First-principles data

With r²SCAN+rVV10, we obtain for anti-Ruddlesden-Popper Ca4Sb2O in I4/mmm a compression modulus of 55 GPa.

With DFT-r2SCAN, we obtain for Zr4PtB6 in Cmmm a compression modulus of 226 GPa.

With r²SCAN+rVV10, we obtain for Cs8HgTl4In6 in R-3 (ISPIN = 1) a compression modulus of 12 GPa.

With DFT-r2SCAN, we obtain for RbSrI3 in Cmcm a compression modulus of 14 GPa.

Calculations on Mn2CoNi2 in C2/m with DFT-r2SCAN yield a compression modulus of 144 GPa.

With DFT-r2SCAN, we obtain for Be4BP in I41/amd a compression modulus of 130 GPa.

Calculations on Hf2CdB3 in R-3m with DFT-r2SCAN yield a compression modulus of 166 GPa.

With r²SCAN+rVV10, we obtain for LiSrLaAs2 in P63mc a compression modulus of 53 GPa.

With DFT-r2SCAN, we obtain for CrRu2Rh2 in Cmcm a compression modulus of 252 GPa.

Calculations on PbGe2O6 in P-31m with DFT-r2SCAN yield a compression modulus of 189 GPa.

With DFT-r2SCAN, we obtain for rock-salt scandium mononitride in Fm-3m a compression modulus of 213 GPa. As measured, ScN (Fm-3m) has a bulk modulus of 221 GPa (powder, synchrotron XRD in a diamond anvil cell to 53.9 GPa).

With DFT-r2SCAN, we obtain for Nb3Mn3BeSi2 in P-62m a compression modulus of 160 GPa.

Calculations on BaB2O4 in R-3c with r²SCAN+rVV10 yield a compression modulus of 48 GPa. In the lab, BaB2O4 (β, R3) shows a bulk modulus of 60.6 GPa.

With DFT-r2SCAN, we obtain for AlPO4 in Pnma a compression modulus of 95 GPa. As measured, AlPO4 (phase not stated) has a bulk modulus of 36 GPa.

Calculations on SrB2O3(OH)2 in Cm with r²SCAN+rVV10 yield a compression modulus of 102 GPa.

Calculations on marcasite-type osmium ditelluride with DFT-r2SCAN yield a compression modulus of 130 GPa.